Simulation summary

BaBe2Sb2 in I4/mmm / MACE-MPA-0 (machine-learned potential) / cell volume per atom 24.5 Å^3/atom
YSeI in Pmmn, -1% (001) biaxial strain / DFT-LDA (remark: without LO-TO splitting) / top zone-centre optical mode 219 cm^-1
TiVRuC in P-3m1 / GGA-PBEsol / stiffness matrix element C33 453.5 GPa / stiffness matrix element C44 31.10 GPa / Poisson's ratio (Voigt–Reuss–Hill average) 0.363 / polycrystalline longitudinal sound velocity 6.779 km s⁻¹ / transverse sound velocity vt of the polycrystalline aggregate 3.145 km s⁻¹ / elastic Debye temperature θD 464.7 K
MgSn4Se5 in R-3m, +1% (0001) biaxial strain / DFT-LDA / density of states within about 0.2 eV of the Fermi energy 0.020 states/eV per atom / ΔE vs. the undeformed cell 1.334 meV atom⁻¹ / ⟨σ∥⟩ (tension positive) 0.883 GPa
A15 trichromium silicide / PET-OMAD-S (machine-learned potential) / cell volume per atom 11.1 Å^3/atom [measured: volume = 11.81 Å³/atom (diffraction)]
Cu3Sn in I4/mmm / DFT-LDA (remark: doubtful: it includes the strain energy of another functional's geometry) / formation energy per atom 0.03 eV atom⁻¹ [measured: Cu3Sn (ε): formation enthalpy = -0.0777 eV/atom]
MgNbOsGa in F-43m / DFT-LDA (remark: without LO-TO splitting) / top zone-centre optical mode 340 cm^-1
Cu2CaGeS2Te2 in Fmm2 / TASK / calculated minimum direct energy gap 1.801 eV
SnCdS2 in R-3m / HSE06 hybrid DFT / wavenumber of the lowest-lying optical phonon at the Brillouin zone centre (negative if imaginary) 42.50 cm^-1
HgTe in P42/mnm, +1.5% biaxial strain in the (001) plane, other dimensions held / DFT-LDA / wavenumber of the lowest-lying optical phonon at the Brillouin zone centre (negative if imaginary) 19.56 cm^-1
NiAs-type aluminum arsenide, -1.2% (0001) biaxial strain / SCAN / cell volume per atom 17.8 Å^3/atom [measured: unstrained AlAs (F-43m): volume = 22.67 Å³/atom (diffraction)]
TiCu in Cmmm / SOGGA / density of states within about 0.4 eV of the Fermi energy 1.033 states/eV per atom / largest normal-mode wavenumber at the simulation cell's Brillouin-zone center 278.8 cm^-1
SrMoSe4 in I41/a / PET-OMat-S (machine-learned potential) / wavenumber of the lowest-lying optical phonon at the Brillouin zone centre (negative if imaginary) 16.56 cm^-1
MgTlBi in F-43m / DFT-LDA / compression modulus 42 GPa
In3AlAs3Sb in Pm / GGA-PBEsol / formation energy per atom -0.18 eV atom⁻¹
Rb2CdBr4 in I4/mmm / GGA-PBEsol / elastic Debye temperature θD 131.4 K